[DFT (PBE)] H2N–Si(NH)–O–Si–H surface dimer: E_strain + E_steric = 0.83 eV per dimer
[r2SCAN meta-GGA] (101) orthorhombic Ru2BaB2 surface [No. 70]: work function = 2.9 eV
[r2SCAN meta-GGA] tetragonal Ru2BaAsP [No. 123]: magnetic moment per atom = 0.0 μB per atom
[r2SCAN meta-GGA] tetragonal SnScSr [No. 139]: volumetric mass density = 4.45 g/cm^3, energy above the convex hull of competing phases = 19 meV per atom, cohesive energy (E_coh) = 3.72 eV atom⁻¹, Fermi-level density of states = 0.20 per eV per atom
[vdW-DF-cx] defect chalcopyrite zinc aluminum selenide: atomic volume = 24 A^3/atom; vs experiment: volume 23.58 Å³/atom (diffraction)
[r2SCAN meta-GGA] Mg8Os3SiH18 [Pm-3m]: magnetic moment per atom = 0.0 μB per atom
[r2SCAN meta-GGA] tetragonal Pd2Y2Sm3Sb [No. 121]: volumetric mass density = 7.55 g/cm^3, energy above the convex hull of competing phases = 27 meV per atom, Fermi-level density of states = 0.73 per eV per atom
[r2SCAN meta-GGA] ThNF [R-3m]: E_form = -3.1 eV atom⁻¹
[our DFT code (PBEsol)] GaN: GaN with 1 O and 3 H added, and 1 Ga and 1 N removed, in charge state +1, structure b4812b: energy relative to the starting structure = -2.31 eV
[r2SCAN meta-GGA] monoclinic RhZnF5 [No. 15]: E_form = -2.1 eV atom⁻¹
[HSE06 hybrid DFT] monoclinic HfTl2S3 [No. 11]: calculated band gap = 1.4 eV
[r2SCAN meta-GGA] AcAlSi [Imma], (101) surface: specific surface energy = 1.0 J m-2
[r2SCAN meta-GGA] (01-11) trigonal Al4Co2CaSi3 surface [No. 164], spin-restricted: specific surface energy = 1.3 J m-2
[HSE06 hybrid DFT] hexagonal Sr3Sb2O3 [No. 173]: calculated direct band gap = 2.34 eV
[r2SCAN+rVV10] tetragonal ThSiTe [No. 139]: magnetic moment per atom = 0.0 μB per atom
[our DFT code (PBEsol)] SiO2: α-quartz with 1 N added and 2 O removed, in charge state +1, structure b4b0fb: energy relative to the starting structure = -1.37 eV
[r2SCAN+rVV10] rhombohedral LaNaSe2 [No. 166]: magnetic moment per atom = 0.0 μB per atom
[r2SCAN+rVV10] (211) cubic UPd3S4 surface [No. 223], another termination: specific surface energy = 1.2 J m-2
[r2SCAN+rVV10] trigonal SnZrS4 [No. 164]: atomic volume = 23 A^3/atom
[VASP (PBEsol)] 4H-SiC, doped with 10^18.3 cm⁻³ Al, grown at 1350 °C with anion share 0.5 and 10^−1 bar of hydrogen (remark: hydrogen from H2 or its compound with the anion, whichever gives it the lower chemical potential): common logarithm of the number of holes per cubic centimeter = 17.67, acceptor depth = 0.160 eV, log10 of the number of compensating elementary charges per cm³ = 12.39, thermodynamic supersaturation = -0.762 eV
[r2SCAN+rVV10] orthorhombic BeCN2 [No. 36]: E_form = -0.6 eV atom⁻¹
[ΔSCF with r2SCAN] h-BN with C substituting for B at (-1,-1), (0,0) and (1,0) and for N at (-1,-1), (1,-1) and (1,0): ground-state-to-triplet energy gap = 1.23 eV
[VASP (PBE, one k-point)] Te–Sn in 15 µm of silicon, doped to 5e14 cm⁻³: log10(J_dark) = -15.1 A/cm²
[r2SCAN meta-GGA] kyawthuite (bismuth antimonate) [No. 15]: r2SCAN-calculated ε_inf = 4.95
[VASP (PBEsol)] WSe2, doped with 10^20.7 cm⁻³ Nb, grown at 900 °C with anion share 0.65 (remark: in holes, at the solubility limit): log10 of the doping limit per cubic centimeter = 21.12
[DFT (PBE)] Th2Ni3 [Cmcm]: E_form = -0.5 eV atom⁻¹
[our DFT code (PBEsol)] Si(001) slab with an additional 1 As, 1 P and 3 H (config. 996019): energy relative to the starting structure = -3.91 eV
[r2SCAN+rVV10] tetragonal CuReO4 (copper(I) perrhenate) [No. 82]: magnetic moment per atom = 0.0 μB per atom
[B3LYP-D3(BJ) energies with OrbMol vibrations in transition-state theory and a hole-coating simulation] SiMe(C(C(F)(F)F)(C(F)(F)F)C(F)(F)F)Cl2, 300 °C: log₁₀ θ (slower surface) = -4.54
[r2SCAN+U] orthorhombic MoBiTlO6 [No. 42]: E_form = -1.4 eV atom⁻¹
[optB86b-vdW] rhombohedral BiAc2I2 [No. 160]: atomic volume = 43 A^3/atom
[HSE06 hybrid DFT] Al2TeSe2 [I41md]: calculated direct band gap = 3.39 eV